Computed values

Crystal & Space group & System & Functional & Remark & Result & experimental value \\
\hline
BiCuTe & Pnma, no. 62 & - & HSE06, intrinsic part, bands filled at 300 K & - & spin Hall conductivity in HSE06 150 ħ/e S/cm; spin Hall conductivity in HSE06 with the spin along its own flow 33 ħ/e S/cm & - \\
F6NOSb & P-1, no. 2 & - & HSE & - & calculated least direct gap 5.32 eV & - \\
PdO2 & P-3m1 & carriers: electrons & full matrix elements in PBEsol, on HSE06's bands & - & electron mobility from full matrix elements 100 cm²/(V s) & - \\
6H-BaO3Ru & - & - & r²SCAN & - & volume 13.4 Å³ per atom & BaO3Ru (R-3m): volume 13.78 Å³/atom (diffraction) \\
BaF4Mg & Cmc2_1, no. 36 & - & r²SCAN & - & shear modulus 34 GPa; Young's modulus 86 GPa & shear modulus 33.18 GPa (orthorhombic, 293 K, Hill average of measured single-crystal constants, ultrasonic pulse) \\
CIn2NTi4 & P-3m1, no. 164 & - & GGA-PBEsol & - & volume 14.4 Å³ per atom & - \\
AsCoTe & P2_13, no. 198 & temperature: 300 & self-consistent phonons (a learned potential corrected by r²SCAN+rVV10, on DFT's structure as the potential relaxed it when warm) & - & lowest static frequency in the superlattice at 300 K by SCPH in a potential corrected to r2SCAN 77 cm⁻¹; static frequency of the softest mode that doubles the cell at 300 K by SCPH in a potential corrected to r2SCAN 79 cm⁻¹; static frequency of the lowest optical mode at Γ at 300 K by SCPH in a potential corrected to r2SCAN 113 cm⁻¹; anharmonicity σ, with zero-point motion, at 300 K by SCPH in a potential corrected to r2SCAN 0.15; volume at 300 K by SCPH in a potential corrected to r2SCAN 17.85 Å³ per atom; vibrational free energy at 300 K by SCPH in a potential corrected to r2SCAN -6.3 meV per atom & - \\
CdGe2As2Cl2 & P-3m1 & - & r²SCANh & - & volume 26.0 Å³ per atom & - \\
As2CsFe2 & I4/mmm, no. 139 & (001)-oriented surface & r²SCAN & may be polar & surface energy 0.74 J/m² & - \\
FeMgO6SrY & Pc, no. 7 & - & r²SCAN+U & - & bulk modulus 150 GPa & - \\
Cu6As4S9 & P21 & - & HSE & - & calculated band gap 0.74 eV & - \\
AlMgNi2 & Fm-3m, no. 225 & - & r²SCAN, quasi-harmonic to first order & - & mean linear thermal expansion at 300 K by r2SCAN 13.2 10⁻⁶/K; mean linear thermal expansion from 300 to 1000 K by r2SCAN 14.4 10⁻⁶/K; mean Grüneisen parameter at 300 K by r2SCAN 1.76; thermal pressure coefficient at 300 K by r2SCAN 5.25 MPa/K & - \\
GaGeLiO6Ti & Cm, no. 8 & - & r²SCAN & - & volume 9.8 Å³ per atom & - \\
Y2MoO6 & Ccce & start: r²SCAN, carriers: holes & G0W0@r²SCAN, with spin-orbit coupling where it matters, at 300 K & - & density-of-states mass of the holes by G0W0 9.05 mₑ & - \\
AcNpO4 & R-3m, no. 166 & - & r²SCAN+U & - & density 9.96 g/cm³; energy above competing phases 41 meV/atom & - \\
CaFe3MgN8Si3 & P-4, no. 81 & - & r²SCAN & - & formation energy -0.82 eV per atom & - \\